DFT results

formula	symmetry	method	remark	result	experiment
Ge3 N8 Sn3	R$\bar{3}$m	DFT-PBE	-	ρ 6.808 g/cm3; mean distance to the closest neighbouring atom 2.060 Å; unit cell dimension a 6.162 Å; lattice parameter c 15.27 Å; mean interatomic distance between tin and its 4 nearest neighbouring atoms 2.115 Å	-
In3AlN4	Pm	DFT-PBE	-	ρ 6.098 g/cm3; mean distance to the closest neighbouring atom 2.039 Å; unit cell dimension a 5.609 Å; lattice constant b 3.448 Å; lattice parameter c 6.019 Å; conventional unit cell angle β 90.22 °	-
F2 Ge1	P4$_1$2$_1$2	DFT-PBEsol	-	ρ 3.848 g/cm3; mean distance to the closest neighbouring atom 1.892 Å; unit cell dimension a 4.913 Å; lattice parameter c 7.910 Å; mean interatomic distance between germanium and its 4 nearest neighbouring atoms 2.059 Å	F2 Ge1 (orthorhombic, P212121): density = 3.64 g/cm³ (298 K)
Al1 As5 Ga7 Sb3	Pm	DFT-PBEsol	-	ρ 5.246 g/cm3; mean distance to the closest neighbouring atom 2.485 Å; unit cell dimension a 7.149 Å; lattice constant b 4.128 Å; lattice parameter c 13.67 Å; conventional unit cell angle β 100.1 °	-
H6 Hf1 Ti3 Zr2	Pm	DFT-PBE	-	ρ 6.141 g/cm3; mean distance to the closest neighbouring atom 1.921 Å; unit cell dimension a 5.695 Å; lattice constant b 3.125 Å; lattice parameter c 7.785 Å; conventional unit cell angle β 94.81 °	-
Ge1 Si2	Pm	DFT-PBEsol	-	ρ 3.608 g/cm3; mean distance to the closest neighbouring atom 2.386 Å; unit cell dimension a 7.466 Å; lattice constant b 3.670 Å; lattice parameter c 9.029 Å; conventional unit cell angle β 106.6 °	-
C2 Si3 Sn1	Cm	DFT-r2SCAN	-	ρ 3.920 g/cm3; mean distance to the closest neighbouring atom 1.968 Å; unit cell dimension a 17.95 Å; lattice constant b 3.541 Å; lattice parameter c 6.315 Å; conventional unit cell angle β 106.6 °	-
Ge1 O8 Si2 Sn1	Pmmm	DFT-PBE	-	ρ 5.383 g/cm3; mean distance to the closest neighbouring atom 1.847 Å; unit cell dimension a 2.886 Å; lattice constant b 6.297 Å; lattice parameter c 6.374 Å; mean interatomic distance between silicon and its 6 nearest neighbouring atoms 1.866 Å	-
Ba3Sr3GaBiO2	P-4m2	DFT-r2SCAN	-	ρ 5.538 g/cm3; mean distance to the closest neighbouring atom 2.820 Å; unit cell dimension a 5.283 Å; lattice parameter c 10.59 Å; mean interatomic distance between barium and its 2 nearest neighbouring atoms 2.718 Å; mean interatomic distance between strontium and its 2 nearest neighbouring atoms 2.592 Å	-
Ba1 Cd1 O4 Pb1	I4mm	DFT-PBE	-	ρ 7.351 g/cm3; mean distance to the closest neighbouring atom 2.183 Å; unit cell dimension a 4.322 Å; lattice parameter c 12.60 Å; mean interatomic distance between barium and its 9 nearest neighbouring atoms 2.925 Å; mean interatomic distance between cadmium and its 9 nearest neighbouring atoms 2.842 Å	-
InGaAl2Sb4	I-42m	DFT-PBEsol	-	ρ 4.967 g/cm3; mean distance to the closest neighbouring atom 2.674 Å; unit cell dimension a 6.247 Å; lattice parameter c 12.43 Å; mean interatomic distance between gallium and its 4 nearest neighbouring atoms 2.646 Å; mean interatomic distance between indium and its 4 nearest neighbouring atoms 2.808 Å	-
Ge5 Si6 Sn1	P31m	DFT-PBEsol	-	ρ 4.078 g/cm3; mean distance to the closest neighbouring atom 2.411 Å; unit cell dimension a 6.845 Å; lattice parameter c 6.526 Å; mean interatomic distance between tin and its 4 nearest neighbouring atoms 2.565 Å; mean interatomic distance between germanium and its 4 nearest neighbouring atoms 2.404 Å	-
Pb3 Sn1 Te4	Pm$\bar{3}$m	DFT-PBE	-	ρ 7.454 g/cm3; mean distance to the closest neighbouring atom 3.266 Å; unit cell dimension a 6.531 Å; mean interatomic distance between tin and its 6 nearest neighbouring atoms 3.266 Å; mean interatomic distance between lead and its 6 nearest neighbouring atoms 3.266 Å	-
Ge2 Hf1 O8 Zr1	I$\bar{4}$	DFT-PBEsol	doubtful: the pseudopotential, basis or grid may have caused an error	ρ 7.293 g/cm3; unit cell dimension a 4.855 Å; lattice parameter c 10.49 Å; mean interatomic distance between hafnium and its 8 nearest neighbouring atoms 2.179 Å	-
Hf1 O4 Zr1	I4$_1$/a	DFT-PBE	-	ρ 8.051 g/cm3; mean distance to the closest neighbouring atom 2.072 Å; unit cell dimension a 5.109 Å; lattice parameter c 10.55 Å; mean interatomic distance between hafnium and its 4 nearest neighbouring atoms 2.071 Å; mean interatomic distance between zirconium and its 4 nearest neighbouring atoms 2.076 Å	-
Al1 In3 O6	Cm	DFT-PBE	-	ρ 6.092 g/cm3; mean distance to the closest neighbouring atom 2.010 Å; unit cell dimension a 12.24 Å; lattice constant b 3.253 Å; lattice parameter c 6.629 Å; conventional unit cell angle β 105.0 °	-
Ga1 In3 P2 Sb2	Amm2	DFT-PBEsol	-	ρ 5.271 g/cm3; mean distance to the closest neighbouring atom 2.562 Å; unit cell dimension a 4.282 Å; lattice constant b 8.655 Å; lattice parameter c 12.23 Å; mean interatomic distance between antimony and its 4 nearest neighbouring atoms 2.734 Å	-
Be3Zn3Se3TeS2	P31m	DFT-PBEsol	-	ρ 4.653 g/cm3; mean distance to the closest neighbouring atom 2.240 Å; unit cell dimension a 6.556 Å; lattice parameter c 6.250 Å; mean interatomic distance between tellurium and its 4 nearest neighbouring atoms 2.516 Å; mean interatomic distance between sulfur and its 4 nearest neighbouring atoms 2.246 Å	-
Pt2 S3 Se3 Sn2 Te2	Pm	DFT-PBEsol	-	ρ 7.189 g/cm3; mean distance to the closest neighbouring atom 2.510 Å; unit cell dimension a 5.641 Å; lattice constant b 3.798 Å; lattice parameter c 13.11 Å; conventional unit cell angle β 90.22 °	-
MgZn5O6	P-4m2	DFT-PBE	-	ρ 4.101 g/cm3; mean distance to the closest neighbouring atom 1.995 Å; unit cell dimension a 5.666 Å; lattice parameter c 5.640 Å; mean interatomic distance between magnesium and its 4 nearest neighbouring atoms 1.987 Å; mean interatomic distance between zinc and its 4 nearest neighbouring atoms 2.003 Å	-
B5 Ga1 In2 N8	Pm	DFT-PBEsol	-	ρ 5.228 g/cm3; mean distance to the closest neighbouring atom 1.610 Å; unit cell dimension a 5.230 Å; lattice constant b 2.740 Å; lattice parameter c 10.47 Å; conventional unit cell angle β 99.84 °	-
SnSi3O8	P2	DFT-r2SCAN	-	ρ 5.302 g/cm3; mean distance to the closest neighbouring atom 1.777 Å; unit cell dimension a 4.259 Å; lattice constant b 5.200 Å; lattice parameter c 4.683 Å; conventional unit cell angle β 92.06 °	-
Pb4 Se1 Te3	Pm$\bar{3}$m	rev-vdW-DF2	-	ρ 8.027 g/cm3; mean distance to the closest neighbouring atom 3.220 Å; unit cell dimension a 6.439 Å; mean interatomic distance between selenium and its 6 nearest neighbouring atoms 3.220 Å; mean interatomic distance between tellurium and its 6 nearest neighbouring atoms 3.220 Å	-
PdSn4	Ccce	DFT-r2SCAN	-	ρ 7.984 g/cm3; mean distance to the closest neighbouring atom 2.804 Å; unit cell dimension a 6.483 Å; lattice constant b 11.59 Å; lattice parameter c 6.434 Å; mean interatomic distance between palladium and its 8 nearest neighbouring atoms 2.806 Å	a = 6.441 Å (298 K, Bond X-ray diffractometry, on the paper's own axes)